First-principles data

r2SCAN predicts that strontium disilicide (P-3m1) has a calculated band gap of 0.00 eV. Experimentally, SrSi2 (P4132) has a band gap of 0.04 eV (infrared optical conductivity).
r2SCAN predicts that SmMg2Pt2Sb3 (P3m1) (remark: 4f levels left out) has a calculated band gap of 0.00 eV.
an optimally tuned hybrid gives trilithium heptaphosphide (P6_3) a calculated band gap of 3.84 eV.
HSE06 predicts that ordered Hg0.5Cd0.5Se (R3m) has a calculated band gap of 0.53 eV.
HSE06 predicts that CsCdAuS2 (Cmme) has a calculated band gap of 3.12 eV. Measurements on CsCdAuS2 (phase not stated) find a band gap of 3.0 eV.
HSE06 predicts that calcium magnesium tungstate (R3) has a calculated band gap of 4.90 eV.
r2SCAN gives Ti3Fe4Al (I4/mmm) a calculated band gap of 0.00 eV.
r2SCAN+rVV10 gives CsRaF3 (R3c) a calculated band gap of 5.82 eV.
HSE06 predicts that RbTe (Pmma) has a calculated band gap of 1.42 eV.
r2SCAN+rVV10 gives AgSbCl6 (R-3) a calculated band gap of 1.27 eV.
r2SCAN+rVV10 gives Mn2FeSe3 (P6_3/mcm) a calculated band gap of 0.54 eV.
r2SCAN+rVV10 predicts that TlPrTe2 (R-3m) (remark: 4f levels left out) has a calculated band gap of 0.73 eV.